According to SevenNet-0 (machine-learned potential), cubic Ba2UZnO6 (Fm-3m, No. 225) (+4.5% biaxial strain in the (001) plane) has a volume of 16.0 Å³ per atom.

At the r2SCAN level, triclinic PdPtNi2Si4 (P1, No. 1) (P1 order with 67% unlike pairs) shows a volume of 13.5 Å³ per atom.

According to PET-OMat-S (machine-learned potential), rhombohedral Pb7SSe5Te (R3m, No. 160) (+1.5% uniaxial strain along [0001]) has a volume of 30.4 Å³ per atom.

According to PET-MAD-S 1.6 (machine-learned potential), CsICl6 (R-3) (-4.5% biaxial strain in the (0001) plane) has a volume of 30.0 Å³ per atom.

At the r2SCAN+D3(BJ) level, monoclinic ZrSe3 (P21/m, No. 11) shows a volume of 23.9 Å³ per atom. Experiment gives ZrSe3 (P21/m) a volume of 23.74 Å³/atom (diffraction).

According to HSE06, triclinic CsIBr6 (P-1, No. 2) (started as P-1) (remark: doubtful: it relaxed to a cell whose proportions differ from the given one's by over 8%) has a volume of 44.4 Å³ per atom.

According to MS-B86bl, monoclinic TaAs2 (C2/m, No. 12) (-1% biaxial strain in the (001) plane) has a volume of 17.6 Å³ per atom.

According to HSE06, orthorhombic WPt6Ti5 (Cmmm, No. 65) has a volume of 15.1 Å³ per atom.

At the PET-OMAD-S (machine-learned potential) level, monoclinic Bi2AlS4Cl (C2/m, No. 12) shows a volume of 22.1 Å³ per atom.

At the PBEsol level, RuIrO4 (Pmn21) (+1.2% biaxial strain in the (001) plane) shows a volume of 10.5 Å³ per atom.

According to r2SCAN, orthorhombic Cu3AsSeS3 (Amm2, No. 38) has a volume of 18.9 Å³ per atom.

According to OFR2, rutile-type WO2 has a volume of 11.0 Å³ per atom. In the lab, WO2 (P21/c) shows a volume of 11.09 Å³/atom (diffraction).

At the r2SCAN level, MgPb3SnSe5 (R3m) shows a volume of 27.2 Å³ per atom.

At the HSE06+D3 level, rhombohedral Xe (R-3m, No. 166) (at 4 GPa) shows a volume of 43.0 Å³ per atom.

At the r2SCAN+D3(BJ)-ATM level, tetragonal Li10Zn4O9 (P42/nmc, No. 137) shows a volume of 9.3 Å³ per atom.

At the rev-vdW-DF2 level, 1T-ZrTe2 (P-3m1) shows a volume of 29.9 Å³ per atom.